| Compound | Symmetry | Case | Theory | Remark | Result | expt. |
|---|---|---|---|---|---|---|
| Be₅Hg₃S₅Se₃ | #156 | - | PBEsol | without LO-TO splitting | highest zone-center phonon frequency 622 cm-1 | - |
| T′-lanthanum cuprate | #139 | - | PBEsol+SOC | - | density of states within about 0.2 eV of the Fermi level 0.153 states/eV per atom | - |
| Al₃FeZr₂ | #166 | - | EAM (force field) | doubtful: it relaxed to a cell whose proportions differ from the given one's by over 8% | volume 17.1 Å³/atom | - |
| Tl₂K₂CsH₅ | #12 | - | HSE06 | - | calculated band gap 0.92 eV | - |
| ZrSi2-type hafnium disilicide | - | (010) plane strained biaxially by +1.5%, remaining dimensions unchanged | PBEsol | - | lowest optical phonon at the zone centre (negative if imaginary) 105.9 cm⁻¹ | - |
| Hf2Nb5 | R-3m | - | SG4 | - | volume 18.5 Å³/atom | - |
| AlP | P42/mnm | +1.5% biaxial strain in the (100) plane, other dimensions held | rSCAN | - | energy relative to the unstrained cell 5.899 meV/atom; mean in-plane stress, positive in tension 2.876 GPa | - |
| Cd₅ZnMgTe₇ | #8 | pressurized to 2 GPa | HSE06 | - | calculated band gap 1.93 eV | - |
| RhNb₃ | #223 | -1% axial strain in the [110] direction | optPBE-vdW | - | volume 17.2 Å³/atom | unstrained RhNb3 (Pm-3n): volume = 16.73 Å³/atom (diffraction) |
| ordered In₀.₂₅Al₀.₇₅As₀.₂₅Sb₀.₇₅ | #38 | - | r2SCAN | - | mean electron effective mass 0.09 m_e | - |
| YTiBr6 | R3 | - | LDA | - | density of states within about 0.4 eV of the Fermi level 0.539 states/eV per atom; spin polarisation near the Fermi level 89.09 %; largest spin moment on one atom 0.875 μB | - |
| LuNaPo₂ | #166 | +1.6% axial strain in the [112̄0] direction | WC | - | calculated band gap 0.96 eV | - |
| Rh₃V₂Nb | #123 | - | MACE-MPA-0 (machine-learned potential) | - | shear modulus (Hill average) 91.50 GPa; Young's modulus (Hill average) 241.4 GPa; elastic constant C11 378.8 GPa; elastic constant C12 104.7 GPa; elastic constant C13 165.3 GPa; elastic constant C33 381.1 GPa | - |
| lutetium borate | #59 | - | PBEsol | - | density 6.677 g/cm³; mean distance to the nearest neighbour 1.505 Å; lattice constant a 3.543 Å; lattice constant b 5.233 Å; lattice constant c 6.272 Å; mean distance from the Lu site to its 12 nearest neighbours 2.662 Å | LuBO3 (phase not stated): density = 6.9 g/cm³ |
| MgCdZnMoO6 | R3 | - | r2SCAN+D3(BJ)-ATM | without LO-TO splitting | highest zone-center phonon frequency 805 cm-1 | - |
| Sr2SiO4 | I4/mmm | - | AFQMC | - | cohesive energy 5.812 eV/atom | - |
| ordered In₀.₆Al₀.₄As | #160 | - | PBEsol | - | volume 26.0 Å³/atom | - |
| ordered GeS₀.₈Te₀.₂ | #166 | - | PET-OMat-S (machine-learned potential) | - | shear modulus (Hill average) 34.46 GPa; Young's modulus (Hill average) 86.05 GPa; elastic constant C11 98.53 GPa; elastic constant C12 30.40 GPa; elastic constant C13 41.87 GPa; elastic constant C33 88.03 GPa | - |
| Ca6STeSe4 | C2/m | - | r2SCAN | - | formation energy -2.26 eV/atom | - |
| ScBiSbInO6 | R3 | at 2 GPa | r2SCAN | - | change in volume -4.114 % | - |
| Co2WSi2 | Fmmm | - | PBEsol | - | volume 12.1 Å³/atom | - |
| C2HgN2 | I-42d | at 1 GPa | HSEsol | - | calculated band gap 5.90 eV | - |
| gamma'-MoC | P63/mmc | - | HSE06 | - | volume 10.2 Å³/atom | - |
| ordered In₀.₂₅Al₀.₇₅P | #38 | pressurized to 1.5 GPa | PET-MAD-S 1.6+D3(BJ) (machine-learned potential) | - | volume 21.0 Å³/atom | - |